First-principles data

GdIn3 in Pm-3m, #221; RPBE; volume: 27 Å3/atom
Ba3Er2P4S16 in Pbcn, on the r2SCAN structure; PBE0 (remark: 4f levels left out); theoretical bandgap energy: 4.1 eV
tetragonal MoSi2; HSEsol; bulk modulus: 239 GPa [expt.: bulk modulus = 210 GPa]
In4Te3 in Pnnm, #58; B3LYP (remark: it relaxed far from the starting structure); ΔH_f: -0.4 eV per atom [expt.: formation enthalpy = -235.5 kJ/mol (powder, 298.15 K, bomb calorimetry of the reaction with Te to InTe)]
cotunnite-type CaH2 in Pnma, #62; BEEF-vdW, with its ensemble's spread; ΔH_f: -0.6 eV per atom [expt.: formation enthalpy = -186.2 kJ/mol, or -0.6433 eV/atom (298 K)]
L21 Ru2TiSn; OFR2; volume: 15 Å3/atom
marcasite CrSb2; HSEsol (remark: in its own antiferromagnetic order); magnetic moment per atom: 0.0 μB/atom [expt.: CrSb2 (I4/mcm): saturation moment per atom = 0.4 μB (saturation moment)]
CsIO3 in R3m, #160; LAK; theoretical bandgap energy: 3.6 eV [expt.: band gap = 4.2 eV (powder)]
Mo5Ge3 in P6_3/mcm, #193; HSE06+D3 (remark: in its own antiferromagnetic order); magnetic moment per atom: 0.0 μB/atom
Rb2Cu2TiS4 in P4_2/mcm, #132, structure from r2SCAN relaxation; HSE; theoretical minimum vertical gap between the valence and conduction bands: 3.00 eV
α-InCl in P2_13, #198; PBE+D3; ΔH_f: -0.9 eV per atom [expt.: formation enthalpy = -186 kJ/mol (298 K)]
SrCu2O2 in I41/amd; optB88-vdW; ΔH_f: -1.6 eV per atom